{"formula": "AlScSi2", "sg": "P-3m1", "xc": "MACE-MPA-0 (machine-learned potential)", "bulk modulus K [GPa]": 85}
{"formula": "C2In2TaZr3", "sg": "P3m1", "xc": "r2SCAN", "bulk modulus K [GPa]": 136}
{"formula": "AlAuZr", "sg": "Imma", "xc": "PET-MAD-S 1.6 (machine-learned potential)", "bulk modulus K [GPa]": 124}
{"formula": "AlAs3Ga3N", "sg": "P3m1", "xc": "GFN1-xTB (tight binding)", "bulk modulus K [GPa]": 66}
{"formula": "Al3Ga3P4Sb2", "sg": "P3m1", "case": "on the lattice of Ga3Al3P4As2", "xc": "r2SCAN", "bulk modulus K [GPa]": 104}
{"formula": "Hg3S7SeZn5", "sg": "P3m1", "xc": "Stillinger-Weber (force field)", "bulk modulus K [GPa]": 84}
{"formula": "BiP3Sc4", "sg": "Pm-3m", "xc": "SOGGA11", "bulk modulus K [GPa]": 85}
{"formula": "Ba2BrSb", "sg": "R-3m", "case": "on the lattice of Ba2BiBr", "xc": "PBEsol+D3(BJ)", "remark": "doubtful: it relaxed to a cell whose proportions differ from the given one's by over 8%", "bulk modulus K [GPa]": 24}
{"formula": "AcRuCoO6", "sg": "P-31c", "xc": "PET-OMat-S (machine-learned potential)", "bulk modulus K [GPa]": 128}
{"formula": "C2FeSc", "sg": "Amm2", "xc": "SevenNet-0 (machine-learned potential)", "bulk modulus K [GPa]": 149}
{"formula": "CrNi2Rh", "sg": "P4/mmm", "xc": "PET-OMat-S (machine-learned potential)", "bulk modulus K [GPa]": 193}
{"formula": "In2Ga3As5", "sg": "Cm", "xc": "PET-OMat-S (machine-learned potential)", "bulk modulus K [GPa]": 54}
{"formula": "AlCuZr", "sg": "P-62m", "xc": "HSE06", "bulk modulus K [GPa]": 127}
{"formula": "InV4Cu3O12", "sg": "Im-3", "xc": "r2SCAN", "bulk modulus K [GPa]": 239}
{"formula": "ZrCu6Al", "sg": "P4/mmm", "xc": "MACE-MPA-0 (machine-learned potential)", "bulk modulus K [GPa]": 130}
{"formula": "Cl3InK", "sg": "R-3", "xc": "LDA", "bulk modulus K [GPa]": 23}
{"formula": "HfPo", "sg": "P63/mmc", "xc": "PBEsol", "bulk modulus K [GPa]": 96}
{"formula": "thallium bismuth sulfide", "sg": "R3m", "xc": "PBEsol", "bulk modulus K [GPa]": 43, "lab value": "TlBiS2 (R-3m): bulk modulus = 37.6 GPa"}
{"formula": "Ag5AlZn4", "sg": "P4/mmm", "xc": "PET-OMAD-S (machine-learned potential)", "bulk modulus K [GPa]": 105}
{"formula": "AgAuH6Rb2", "sg": "I4/mmm", "xc": "PBEsol", "bulk modulus K [GPa]": 18}
{"formula": "Al5As3PSb", "sg": "C2", "case": "C2 order with 50% unlike pairs", "xc": "MACE-MPA-0 (machine-learned potential)", "bulk modulus K [GPa]": 77}
{"formula": "HfLa4O10Zr", "sg": "Amm2", "xc": "MACE-MPA-0 (machine-learned potential)", "bulk modulus K [GPa]": 117}
{"formula": "SeO2", "sg": "P1", "xc": "rev-vdW-DF2", "bulk modulus K [GPa]": 21}
{"formula": "Al4AsGaP4", "sg": "I-4", "xc": "MACE-MPA-0 (machine-learned potential)", "bulk modulus K [GPa]": 92}
{"formula": "RbFeCl3", "sg": "Pm-3m", "xc": "MACE-MPA-0 (machine-learned potential)", "bulk modulus K [GPa]": 41}
{"formula": "As3InS6", "sg": "Cmc21", "xc": "PET-MAD-S 1.6 (machine-learned potential)", "bulk modulus K [GPa]": 14}
{"formula": "BaFeO6Se", "sg": "P312", "case": "on the lattice of BaFeTeO6", "xc": "PBEsol", "bulk modulus K [GPa]": 77}
{"formula": "CdIr7", "sg": "Fm-3m", "case": "on the lattice of Ir7Ga", "xc": "PBEsol", "bulk modulus K [GPa]": 391}
{"formula": "antimony selenobromide", "sg": "P63mc", "xc": "rev-vdW-DF2", "bulk modulus K [GPa]": 24}
{"formula": "Cd2Li2PSb", "sg": "R3m", "xc": "BEEF-vdW", "bulk modulus K [GPa]": 42}
{"formula": "CdPb2SnTe4", "sg": "R-3m", "xc": "SevenNet-l3i5 (machine-learned potential)", "bulk modulus K [GPa]": 40}
{"formula": "C3Hf4N", "sg": "Cmmm", "xc": "r2SCAN", "bulk modulus K [GPa]": 264}